Calculated properties

Calculations on hexagonal Zn3S2Se (P6_3mc, No. 186) (at 8 gigapascals) with B3PW91 yield a calculated smallest valence-to-conduction band gap at the same k-point of 3.543 eV. Calculations on monoclinic Hg2Cs2Te3 (C2/m, No. 12) (+4.5% [100]/[010] shear strain) with DFT-r2SCAN yield a calculated smallest valence-to-conduction band gap at the same k-point of 0.458 eV. Calculations on trigonal AlIn3P3As (P3m1, No. 156) (under biaxial strain of -1.5% in the (0001) plane) with WC yield a calculated smallest valence-to-conduction band gap at the same k-point of 0.483 eV. With sX-LDA, we obtain for monoclinic Au2Ba2Te2Se (C2/m, No. 12) a calculated smallest valence-to-conduction band gap at the same k-point of 1.234 eV. With DFT-HSE06, we obtain for orthorhombic Al2Ca2O5 (Ima2, No. 46) a calculated smallest valence-to-conduction band gap at the same k-point of 5.309 eV. With vdW-DF-cx, we obtain for PbCdSTe (R3m) (at 1.5 GPa) (remark: doubtful: the gap is so narrow that the bands may be crossed or inverted) a calculated smallest valence-to-conduction band gap at the same k-point of 0.576 eV. Calculations on monoclinic NbLu2LiO6 (P2_1/c, No. 14) (under biaxial strain of -1.6% in the (010) plane) with DFT-r2SCAN yield a calculated smallest valence-to-conduction band gap at the same k-point of 4.020 eV. Calculations on monoclinic Sn2H2Cl4 (P2_1/c, No. 14) with DD-r2SCANH yield a calculated smallest valence-to-conduction band gap at the same k-point of 5.705 eV. Calculations on Al2ZnO4 spinel (+0.5% strain applied along the [110] axis) with DFT-HSE06 yield a calculated smallest valence-to-conduction band gap at the same k-point of 5.914 eV, a ΔE vs. the undeformed cell of 0.177 meV per atom and a σ (uniaxial, tension positive) of 1.427 GPa. Calculations on AlBiSe (Pnma) with GW (G₀W₀@HSE06) yield a calculated smallest valence-to-conduction band gap at the same k-point of 1.651 eV and a median optical transition energy of 4.397 eV. Calculations on tetragonal HgPb2S2Te (I-4m2, No. 119) with DFT-HSE06 yield a calculated smallest valence-to-conduction band gap at the same k-point of 1.401 eV. Calculations on trigonal CoCdCsH6 (P312, No. 149) (at 3 gigapascals) with DFT-PBEsol yield a calculated smallest valence-to-conduction band gap at the same k-point of 1.798 eV. With MN12-SX, we obtain for monoclinic LiSeAsS (Cm, No. 8) a calculated smallest valence-to-conduction band gap at the same k-point of 1.045 eV, a harmonic mean of the directional hole effective masses of 0.110 m0 and a median optical transition energy of 1.691 eV. With DFT-HSE06, we obtain for monoclinic Sn4Mg4TeSSe6 (Cm, No. 8) a calculated smallest valence-to-conduction band gap at the same k-point of 1.058 eV. With r2SCAN+D3(BJ), we obtain for monoclinic C4H4O2 (P2_1, No. 4) a calculated smallest valence-to-conduction band gap at the same k-point of 3.919 eV. Calculations on monoclinic La2NSeF (C2/m, No. 12) with SG4 yield a calculated smallest valence-to-conduction band gap at the same k-point of 2.266 eV. With WC, we obtain for orthorhombic Al3Ga2PAs4 (Imm2, No. 44) a calculated smallest valence-to-conduction band gap at the same k-point of 1.220 eV. With evGW0@r2SCAN, we obtain for rhombohedral In2CdSiO6 (R3, No. 146) (+1.5% strain applied along the [0001] axis) a calculated smallest valence-to-conduction band gap at the same k-point of 2.912 eV. Calculations on SnGeSi6 (I-4) (+2.4% biaxial strain in the (100) plane, other dimensions held) with DFT-HSE06 yield a calculated smallest valence-to-conduction band gap at the same k-point of 1.131 eV, a harmonic mean of the directional hole effective masses of 0.180 m0, a ΔE vs. the undeformed cell of 15.01 meV per atom and a mean in-plane stress (negative in compression) of 4.373 GPa. Calculations on triclinic C20H10N4O2 (P-1, No. 2) (at 4 gigapascals) with HSE06+D3(BJ) yield a calculated smallest valence-to-conduction band gap at the same k-point of 1.698 eV and a harmonic mean of the directional hole effective masses of 2.224 m0. Calculations on rhombohedral AlLaP2O6 (R-3m, No. 166) (at 15 gigapascals) with QSGW (remark: doubtful: the k-points may have missed a band edge, or a crossing of bands) yield a calculated smallest valence-to-conduction band gap at the same k-point of 6.361 eV. Calculations on orthorhombic SiTe (Cmc2_1, No. 36) (-0.75% strain applied along the [001] axis) with SCAN0 yield a calculated smallest valence-to-conduction band gap at the same k-point of 1.963 eV. Calculations on hexagonal Sb2O3 (P6_3mc, No. 186) with DFT-r2SCAN yield a calculated smallest valence-to-conduction band gap at the same k-point of 1.341 eV. Experiment gives Sb2O3 (Pccn) a band gap of 3.32 eV (powder, UV-Vis diffuse reflectance). With M06-SX, we obtain for tetragonal ZrAg2MgSe4 (I-4, No. 82) (under biaxial strain of +3.6% in the (001) plane) a calculated smallest valence-to-conduction band gap at the same k-point of 3.370 eV and a harmonic mean of the directional hole effective masses of 1.036 m0.